First-principles data

crystal & space group & theory & result & measured \\
\hline
Sc$_{2}$Zr$_{2}$CuP$_{4}$ & P$\bar{6}$m2 & r²SCAN & net moment 0.00 μB/atom & - \\
RaAl$_{2}$Se$_{4}$ & C2 & HSEsol & calculated least direct gap 3.45 eV; density 4.34 g/cm³; energy above competing phases 100 meV/atom & - \\
KMnOCl$_{2}$ & I4/mcm & r²SCAN+U & net moment 0.00 μB/atom & - \\
ICl & P21/c & HSEsol & net moment 0.00 μB/atom & - \\
CrO(OH) & Pca2$_{1}$ & r²SCAN+rVV10 & density 4.55 g/cm³; energy above competing phases -22 meV/atom; cohesive energy 4.92 eV/atom & CrO(OH) (bracewellite, Pnma): density = 4.47 g/cm³ (single crystal) \\
Y$_{2}$Co$_{15}$Ga$_{2}$ & R$\bar{3}$m & r²SCAN & density 8.15 g/cm³; energy above competing phases 71 meV/atom; cohesive energy 4.55 eV/atom; states at Fermi level 0.67 per eV per atom & - \\
PtAgPb & Cmcm & r²SCAN & net moment 0.00 μB/atom & - \\
Fe$_{2}$NiIrPt & R3m & r²SCAN & largest atomic moment 3.23 μB; magnetisation 1.51 T; size of the spin polarisation at Fermi level 47 %; lead of parallel spins over the best other order 70.4 meV per magnetic atom & - \\
AlSeCl7 & P1 & r²SCAN+rVV10 & energy of formation -1.12 eV/atom & - \\
Hg$_{3}$O(SO$_{4}$) & C2 & r²SCAN & density 7.55 g/cm³; energy above competing phases 75 meV/atom; cohesive energy 2.89 eV/atom & - \\
MnFe(BO3)(CO3) & P2/c & r²SCAN+U & energy of formation -2.00 eV/atom & - \\
orthorhombic NaMnO$_{2}$ & - & r²SCAN+U & volume 10.8 Å³/atom & volume = 10.84 Å³/atom (diffraction) \\